First-principles data

r2SCAN meta-GGA run on SnO2 (C2/m) finished: a-axis lattice constant = 5.925 Å, unit-cell parameter b = 8.845 Å, unit-cell edge length c = 5.579 Å, mass density = 5.956 g/cm^3, mean NN distance = 2.041 Å, conventional-cell β = 120.4 degrees [experimental value: SnO2 (rutile, P42/mnm): density = 6.994 g/cm³]
r2SCAN meta-GGA run on Al4N2PAs (R3m) finished: a-axis lattice constant = 3.490 Å, unit-cell edge length c = 35.23 Å, mass density = 3.243 g/cm^3, mean NN distance = 2.038 Å
r2SCAN meta-GGA run on Nb2WMo (P4/mmm) finished: a-axis lattice constant = 3.220 Å, unit-cell edge length c = 6.461 Å, mass density = 11.54 g/cm^3, mean NN distance = 2.790 Å
HSE06 hybrid DFT run on Te (P3121), -0.5% uniaxial strain along [0001] finished: a-axis lattice constant = 4.686 Å, unit-cell edge length c = 5.776 Å, mass density = 5.787 g/cm^3, mean NN distance = 2.791 Å, distance from tellurium to the closest atom in its first coordination shell = 2.791 Å, maximum first-shell Te–neighbour separation r_max = 2.791 Å [experimental value: unstrained Te (A8, hexagonal, P3121): a = 4.457, c = 5.927 Å (298 K); unstrained Te (hexagonal-rhombohedral, P3121): density = 6.24 g/cm³ (293 K)]
r2SCAN+D3(BJ) run on TaS2 (tantalum disulphide) (R-3m) finished: a-axis lattice constant = 3.362 Å, unit-cell edge length c = 18.13 Å, mass density = 6.878 g/cm^3, mean NN distance = 2.464 Å, distance from sulfur to the closest atom in its first coordination shell = 2.464 Å, maximum first-shell S–neighbour separation r_max = 2.464 Å [experimental value: TaS2 (hexagonal): density = 6.86 g/cm³ (298 K)]
r2SCAN meta-GGA run on InGa2N2As (P3m1) finished: a-axis lattice constant = 3.567 Å, unit-cell edge length c = 8.847 Å, mass density = 6.083 g/cm^3, mean NN distance = 2.041 Å, distance from nitrogen to the closest atom in its first coordination shell = 1.928 Å, maximum first-shell N–neighbour separation r_max = 2.179 Å
r2SCAN meta-GGA run on C1b MnRhSb finished: a-axis lattice constant = 6.101 Å, mass density = 8.179 g/cm^3, mean NN distance = 2.642 Å, average distance from Sb to its 4 nearest neighbors = 2.642 Å [experimental value: a = 6.145 Å (diffraction)]
r2SCAN meta-GGA run on Tl2ZrF6 (P-3m1), under 7.5 GPa finished: a-axis lattice constant = 5.847 Å, unit-cell edge length c = 4.512 Å, mass density = 7.632 g/cm^3, mean NN distance = 2.152 Å, distance from fluorine to the closest atom in its first coordination shell = 2.001 Å, maximum first-shell F–neighbour separation r_max = 2.001 Å
r2SCAN meta-GGA run on wurtzite AlN (P63mc), -1% uniaxial strain along [0001] finished: a-axis lattice constant = 3.113 Å, unit-cell edge length c = 4.929 Å, mass density = 3.291 g/cm^3, mean NN distance = 1.886 Å, distance from nitrogen to the closest atom in its first coordination shell = 1.886 Å, maximum first-shell N–neighbour separation r_max = 1.892 Å [experimental value: unstrained AlN (P63mc): density = 3.3 g/cm³ (ceramic, 99% purity); unstrained AlN (wurtzite, P63mc): a = 3.112 Å (300 K)]
r2SCAN meta-GGA run on Zr4GaN2S (P-6m2) finished: a-axis lattice constant = 3.328 Å, unit-cell edge length c = 12.96 Å, mass density = 6.610 g/cm^3, mean NN distance = 2.402 Å
r2SCAN meta-GGA run on Au3Ag4 (Immm), uniaxially strained by +2.4% along [010] finished: a-axis lattice constant = 2.855 Å, unit-cell parameter b = 4.252 Å, unit-cell edge length c = 20.12 Å, mass density = 13.90 g/cm^3, mean NN distance = 2.855 Å, distance from silver to the closest atom in its first coordination shell = 2.855 Å
r2SCAN meta-GGA run on Ti2VSi3 (Amm2), (100) biaxial strain, ε = +1.6% finished: a-axis lattice constant = 3.503 Å, unit-cell parameter b = 3.804 Å, unit-cell edge length c = 12.66 Å, mass density = 4.545 g/cm^3, mean NN distance = 2.594 Å, distance from titanium to the closest atom in its first coordination shell = 2.586 Å
r2SCAN meta-GGA run on Sc4CS3 (I4/mmm) finished: a-axis lattice constant = 5.091 Å, unit-cell edge length c = 10.26 Å, mass density = 3.597 g/cm^3, mean NN distance = 2.429 Å
r2SCAN meta-GGA run on In4GaP3Sb2 (R3m) finished: a-axis lattice constant = 4.293 Å, unit-cell edge length c = 53.11 Å, mass density = 5.085 g/cm^3, mean NN distance = 2.588 Å, distance from antimony to the closest atom in its first coordination shell = 2.649 Å, maximum first-shell Sb–neighbour separation r_max = 2.821 Å
r2SCAN meta-GGA run on Zn3S2Te (P3m1), (0001) biaxial strain, ε = -1% finished: a-axis lattice constant = 3.945 Å, unit-cell edge length c = 9.829 Å, mass density = 4.861 g/cm^3, mean NN distance = 2.371 Å, distance from zinc to the closest atom in its first coordination shell = 2.310 Å, maximum first-shell Zn–neighbour separation r_max = 2.631 Å
r2SCAN meta-GGA run on AgAl4 (R-3m) finished: a-axis lattice constant = 2.873 Å, unit-cell edge length c = 33.97 Å, mass density = 4.426 g/cm^3, mean NN distance = 2.804 Å
HSE06 hybrid DFT run on ordered Sc0.75Al0.25N (Pm-3m) finished: a-axis lattice constant = 4.411 Å, mass density = 4.217 g/cm^3, mean NN distance = 2.205 Å, distance from nitrogen to the closest atom in its first coordination shell = 2.205 Å, maximum first-shell N–neighbour separation r_max = 2.205 Å
r2SCAN meta-GGA run on LaPdSi (P63/mmc) finished: a-axis lattice constant = 4.239 Å, unit-cell edge length c = 8.692 Å, mass density = 6.713 g/cm^3, mean NN distance = 2.723 Å
r2SCAN meta-GGA run on Al5N3O3 (Pmm2) finished: a-axis lattice constant = 3.058 Å, unit-cell parameter b = 9.285 Å, unit-cell edge length c = 4.369 Å, mass density = 3.010 g/cm^3, mean NN distance = 1.792 Å
r2SCAN meta-GGA run on ScInS2 (P63/mmc) finished: a-axis lattice constant = 3.738 Å, unit-cell edge length c = 14.89 Å, mass density = 4.127 g/cm^3, mean NN distance = 2.731 Å
r2SCAN meta-GGA run on LaYCu2Si2 (P-3m1) finished: a-axis lattice constant = 4.164 Å, unit-cell edge length c = 7.981 Å, mass density = 5.697 g/cm^3, mean NN distance = 2.640 Å
r2SCAN meta-GGA run on Sn2Ge3Se6 (C2) finished: a-axis lattice constant = 6.923 Å, unit-cell parameter b = 12.10 Å, unit-cell edge length c = 7.056 Å, mass density = 5.501 g/cm^3, mean NN distance = 2.656 Å, conventional-cell β = 108.4 degrees
r2SCAN meta-GGA run on AlAsO4 (aluminum orthoarsenate) (Cmmm) finished: a-axis lattice constant = 5.995 Å, unit-cell parameter b = 6.328 Å, unit-cell edge length c = 2.829 Å, mass density = 5.133 g/cm^3, mean NN distance = 1.828 Å [experimental value: AlAsO4 (alarsite, P3121): density = 3.32 g/cm³]
r2SCAN meta-GGA run on RbCa2Cl5 (Immm), at 6 GPa finished: a-axis lattice constant = 3.955 Å, unit-cell parameter b = 6.781 Å, unit-cell edge length c = 13.94 Å, mass density = 3.046 g/cm^3, mean NN distance = 2.749 Å, distance from rubidium to the closest atom in its first coordination shell = 3.302 Å
DFT (PBEsol) run on KTlS3 (Cmc21) finished: a-axis lattice constant = 7.053 Å, unit-cell parameter b = 10.10 Å, unit-cell edge length c = 7.139 Å, mass density = 4.438 g/cm^3, mean NN distance = 2.495 Å
r2SCAN meta-GGA run on Rb2LaBiSe4 (P2/m) finished: a-axis lattice constant = 7.603 Å, unit-cell parameter b = 4.397 Å, unit-cell edge length c = 8.364 Å, mass density = 5.202 g/cm^3, mean NN distance = 3.113 Å, conventional-cell β = 107.7 degrees
r2SCAN meta-GGA run on Si7C (I-42m) finished: a-axis lattice constant = 5.173 Å, unit-cell edge length c = 10.24 Å, mass density = 2.527 g/cm^3, mean NN distance = 2.096 Å, distance from silicon to the closest atom in its first coordination shell = 1.947 Å, maximum first-shell Si–neighbour separation r_max = 2.397 Å
r2SCAN meta-GGA run on Mg3Rh2Ni (Cmmm) finished: a-axis lattice constant = 4.303 Å, unit-cell parameter b = 12.92 Å, unit-cell edge length c = 3.111 Å, mass density = 6.479 g/cm^3, mean NN distance = 2.638 Å
r2SCAN+rVV10 run on MnPd2O6 (P-31m) finished: a-axis lattice constant = 5.163 Å, mass density = 6.129 g/cm^3, mean NN distance = 1.935 Å, average distance from Pd to its 6 nearest neighbors = 2.001 Å
r2SCAN meta-GGA run on GaAl2BN4 (I-42m) finished: a-axis lattice constant = 4.245 Å, unit-cell edge length c = 8.304 Å, mass density = 4.228 g/cm^3, mean NN distance = 1.726 Å, distance from nitrogen to the closest atom in its first coordination shell = 1.618 Å, maximum first-shell N–neighbour separation r_max = 1.618 Å
r2SCAN meta-GGA run on Zn3CoN (P4/mmm), uniaxially strained by +2% along [001] finished: a-axis lattice constant = 4.117 Å, unit-cell edge length c = 3.700 Å, mass density = 7.126 g/cm^3, mean NN distance = 2.117 Å, distance from cobalt to the closest atom in its first coordination shell = 1.850 Å, maximum first-shell Co–neighbour separation r_max = 1.850 Å
r2SCAN meta-GGA run on BaInAlTe4 (P4/nbm) finished: a-axis lattice constant = 8.709 Å, unit-cell edge length c = 7.056 Å, mass density = 4.899 g/cm^3, mean NN distance = 2.815 Å